La$_{5}$Mg$_{4}$Zn$_{4}$ (I4/m) by r2SCAN -> shear modulus G 18.1 GPa, elastic modulus 47.4 GPa, Poisson ratio 0.31, crystal density 5.10 g/cm³, incompressibility K 42.1 GPa, universal anisotropy factor A$_{U}$ 1.8
LiRh$_{3}$ (Imm2) by r2SCAN -> shear modulus G 91.4 GPa, elastic modulus 238 GPa, Poisson ratio 0.30, crystal density 9.91 g/cm³, incompressibility K 199 GPa, universal anisotropy factor A$_{U}$ 0.35
MgPt9Sn2 (P4/mmm) by r2SCAN -> shear modulus G 75.3 GPa, elastic modulus 203 GPa, Poisson ratio 0.34, crystal density 17.6 g/cm³, incompressibility K 217 GPa, universal anisotropy factor A$_{U}$ 0.12
SnAs2Se4 (R-3m) by r2SCAN+rVV10 -> shear modulus G 25.3 GPa, elastic modulus 63.2 GPa, Poisson ratio 0.25, crystal density 5.79 g/cm³, incompressibility K 38.4 GPa, universal anisotropy factor A$_{U}$ 1.2
C$_{10}$H$_{22}$MgO$_{2}$ (C2/c) by r2SCAN+rVV10 -> shear modulus G 6.0 GPa, elastic modulus 15.7 GPa, Poisson ratio 0.30, crystal density 1.16 g/cm³, incompressibility K 12.2 GPa, universal anisotropy factor A$_{U}$ 2.5
Bi$_{5}$S$_{8}$ (F$\bar{4}$3m) by r2SCAN+rVV10 -> shear modulus G 6.8 GPa, elastic modulus 19.1 GPa, Poisson ratio 0.41, crystal density 5.60 g/cm³, incompressibility K 36.2 GPa, universal anisotropy factor A$_{U}$ 0.03
Ca2AuSi3 (Fmmm) by r2SCAN -> shear modulus G 54.5 GPa, elastic modulus 132 GPa, Poisson ratio 0.21, crystal density 4.71 g/cm³, incompressibility K 70.1 GPa, universal anisotropy factor A$_{U}$ 0.98
C$_{24}$H$_{19}$NO$_{5}$S (P1) by r2SCAN+rVV10 -> shear modulus G 6.1 GPa, elastic modulus 15.9 GPa, Poisson ratio 0.30, crystal density 1.50 g/cm³, incompressibility K 12.6 GPa, universal anisotropy factor A$_{U}$ 1.6
CoPt4 (I4/mmm) by r2SCAN -> shear modulus G 82.6 GPa, elastic modulus 224 GPa, Poisson ratio 0.35, crystal density 19.2 g/cm³, incompressibility K 253 GPa, universal anisotropy factor A$_{U}$ 0.98
Sc$_{6}$Te$_{2}$S (C2/m) by r2SCAN -> shear modulus G 45.2 GPa, elastic modulus 114 GPa, Poisson ratio 0.26, crystal density 4.66 g/cm³, incompressibility K 76.8 GPa, universal anisotropy factor A$_{U}$ 0.51
Cu$_{2}$NiTi$_{3}$S$_{8}$ (R$\bar{3}$m) by r2SCAN -> shear modulus G 38.5 GPa, elastic modulus 102 GPa, Poisson ratio 0.32, crystal density 3.96 g/cm³, incompressibility K 96.7 GPa, universal anisotropy factor A$_{U}$ 0.36
Mn$_{3}$O$_{5}$F (P$\bar{1}$) by r2SCAN+U -> shear modulus G 93.3 GPa, elastic modulus 243 GPa, Poisson ratio 0.30, crystal density 4.96 g/cm³, incompressibility K 201 GPa, universal anisotropy factor A$_{U}$ 1.5
SrIn$_{2}$F$_{8}$ (C2/m) by r2SCAN -> shear modulus G 30.4 GPa, elastic modulus 83.2 GPa, Poisson ratio 0.37, crystal density 5.83 g/cm³, incompressibility K 105 GPa, universal anisotropy factor A$_{U}$ 8.4
Tb$_{3}$In$_{5}$S$_{12}$ (P2$_{1}$/m) by r2SCAN -> shear modulus G 27.0 GPa, elastic modulus 71.2 GPa, Poisson ratio 0.32, crystal density 5.26 g/cm³, incompressibility K 62.8 GPa, universal anisotropy factor A$_{U}$ 0.98; vs experiment: density = 5.4 g/cm³ (monoclinic)
L12 Cu$_{3}$Al by r2SCAN -> shear modulus G 44.7 GPa, Poisson ratio 0.37, crystal density 7.48 g/cm³, incompressibility K 152 GPa, universal anisotropy factor A$_{U}$ 8.3, K/μ 3.39
AlB2-type TiB$_{2}$ by r2SCAN -> shear modulus G 266 GPa, elastic modulus 596 GPa, Poisson ratio 0.12, crystal density 4.52 g/cm³, incompressibility K 258 GPa, universal anisotropy factor A$_{U}$ 0.15; vs experiment: shear modulus = 249 GPa (ceramic), Young's modulus = 530 GPa (ceramic, 298 K, approximate, sonic velocity), Poisson's ratio = 0.11 (polycrystal), density = 4.51 g/cm³ (fibre), bulk modulus = 244 GPa